Crystal	Space group	Method	Result	experiment
CdMg3SeTe2S	Pmm2, No. 25	LDA	isotropic aggregate VS 1.859 km/s; Debye temperature (elastic) 204.3 K	-
WZ aluminum arsenide	-	PBEsol	mean atomic volume 22.9 Å³/atom	AlAs (F-43m): volume 22.67 Å³/atom (diffraction)